DFT results

Formula; Space group; Case; Functional; Remark; Result; measured
ZrTa; P-3m1; -; PET-OMat-S (machine-learned potential); without LO-TO splitting; top zone-centre optical mode 164 cm-1; -
Sc2BiFeO6; R3; +1.5% biaxial strain in the (11-20) plane; DFT-PBEsol; -; "maximum spin magnetic moment on a single atom 3.931 μB; energy difference ΔE with respect to the unstrained lattice 3.217 meV/atom; average of the two in-plane principal stresses (tension taken as positive) 3.035 GPa"; -
Na6AsPSe8; P-4; +1.5% biaxial strain in the (001) plane; MACE-MPA-0 (machine-learned potential); doubtful; atomic volume 26.3 A^3/atom; -
MnPdCo2Ni4; Pmm2; -; DFT-PBEsol; -; "calculated density 9.626 g/cm³; nearest-neighbor distance averaged over all atoms 2.467 Å; lattice constant a 3.518 Å; lattice parameter b 3.542 Å; cell length c 7.116 Å; ⟨dNN⟩ (Pd site, 12-fold coordination) 2.530 Å"; -
LaInN2; P4/mmm; at 6 GPa; DFT-PBEsol; -; atomic volume 15.1 A^3/atom; -
Ag2InSn; Cmmm; +2% biaxial strain in the (010) plane; DFT-r2SCAN; -; atomic volume 21.6 A^3/atom; -
rocksalt gadolinium(III) nitride; -; at 4 GPa; SevenNet-l3i5 (machine-learned potential); -; atomic volume 15.1 A^3/atom; GdN (Fm-3m) at ambient pressure: volume = 15.62 Å³/atom (diffraction)
CuMoN2; P63/mmc; -; PET-OMat-S (machine-learned potential); -; atomic volume 9.9 A^3/atom; -
SnSi7; P-43m; on the lattice of Si7Ge; DFT-r2SCAN; -; bulk elastic modulus 112 GPa; -
ordered W0.25Mo0.75S2; Pmm2; +2% biaxial strain in the (010) plane; PBE+D3(BJ); -; atomic volume 17.9 A^3/atom; -
GaAlNP; Pmm2; -; DFT-PBE; -; "G_VRH 65.16 GPa; Hill-averaged Young's modulus 163.9 GPa"; -
ordered Zr0.5Ti0.5O2; I-4m2; -; DFT-PBEsol; -; ΔEf -3.31 eV atom⁻¹; ZrTiO4 (Pbcn): formation enthalpy = -2024.1 kJ/mol (298 K)
MgTeO; R3; -; DFT-PBE; -; "lattice constant a 8.374 Å; cell length c 10.43 Å; calculated density 5.282 g/cm³; nearest-neighbor distance averaged over all atoms 2.129 Å"; -
MnFe2Ni3; P4/mmm; -; rSCAN; doubtful: it includes the strain energy of another functional's geometry; ΔEf -0.06 eV atom⁻¹; -
ordered Hf0.5Zr1.5MoN3; P-3m1; -; DFT-r2SCAN; -; D(E) averaged from about 0.4 eV below to about 0.4 eV above EF 0.397 states/eV per atom; -
ZrSnS3Te; P3m1; -1.5% biaxial strain in the (0001) plane; PBE+D3(BJ); -; relative change in the (0001) interplanar spacing 1.145 %; -